Calculated properties

When scandium orthoaluminate (space group Cc) is calculated with WC, the calculated smallest direct gap is 4.272 eV.
When ordered Ga0.5Al0.5As (space group Pmn21) is calculated with HSE06@PBE, the calculated smallest direct gap is 1.959 eV.
We ran PBE0@PBE on NbNaSe2 (space group P63/mmc) (-2.4% biaxial strain in the (0001) plane) and found that its calculated smallest direct gap is 2.313 eV.
We ran HSE06@PBE on Ga6P5As (space group P-4m2) (+1% uniaxial strain along [100]) and found that its calculated smallest direct gap is 2.081 eV.
We ran GW (G0W0@PBE) on Ga3P2As (space group P3m1) (at 2 GPa) and found that its calculated smallest direct gap is 1.978 eV.
We ran DFT-LDA on hexagonal InGaO3 (space group P63/mmc) (+3% uniaxial strain along [0001]) and found that its calculated smallest direct gap is 1.647 eV. In experiments on unstrained InGaO3 (β-Ga2O3 type, C2/m), the band gap is 3.3 eV (approximate).
When Mg3S2Se (space group P3m1) is calculated with HSE06 hybrid DFT, the calculated smallest direct gap is 3.761 eV.
We ran HSE06 hybrid DFT on YNbO4 (space group P-4m2) (at 12 GPa) and found that its calculated smallest direct gap is 3.575 eV. Experimentally, YNbO4 (monoclinic fergusonite, C2/c) at ambient pressure has a band gap of 4.55 eV (powder, UV-vis diffuse reflectance).
When Zr2HfO6 (space group C2) is calculated with PBE0@PBE, the calculated smallest direct gap is 6.947 eV.
When Ti4S7Se (space group R3m) (on the lattice of Ge4S7Se) is calculated with TASK, the calculated smallest direct gap is 0.351 eV.
When MgPbO2 (space group P4mm) is calculated with HSE06@PBE, the calculated smallest direct gap is 3.298 eV.
When GeBiSbTe4 (space group R3m) (+2.4% uniaxial strain along [1-100]) is calculated with MS2, the calculated smallest direct gap is 0.292 eV. Experimentally, unstrained GeBiSbTe4 (trigonal, R-3m) has a band gap of 0.2 eV.